Within PBEsol, MgZnSe2 (R-3m) (+2.25% shear strain between [11-20] and [0001]) is found to have an energy relative to the unstrained structure of 1.002 meV/atom and a τ of 0.741 GPa. Within r2SCAN, C2NbSi (P3m1) is found to have a heat of formation of 0.0 eV atom⁻¹. B2 CuY was studied in PBE, where its electronic DOS in a window of about ±0.2 eV centered on the Fermi energy equals 0.602 states/eV per atom and its ⟨vF⟩ equals 5.688 10⁵ m/s. When GaAs (F-43m) is measured, the highest zone-centre phonon is 269 cm⁻¹ (far-infrared ellipsometry). zinc-blende gallium arsenide was studied in PBEsol (remark: without LO-TO splitting), where its ω_max(Γ) equals 263 cm-1. CoCu2Ti (P4mm) was studied in PBEsol (remark: without LO-TO splitting), where its ω_max(Γ) equals 294 cm-1. Mo3Nb (Cmmm) was studied in PBE, where its average volume per atom equals 16 Å³ per atom. Experiment gives Sc (P63/mmc) a density of 3 g/cm³ (298 K) and a = 3.31 Å (hexagonal). hcp Sc (P63/mmc) was studied in PBEsol, where its calculated density equals 3.157 g/cc, its mean nearest-neighbor separation equals 3.168 Å, its a equals 3.279 Å, its lattice parameter c equals 5.079 Å and its average distance from the Sc site to its 12 nearest neighbors equals 3.223 Å. OsO2 (P42/mnm) was studied in LAK, where its computed Eg equals 0.0 eV.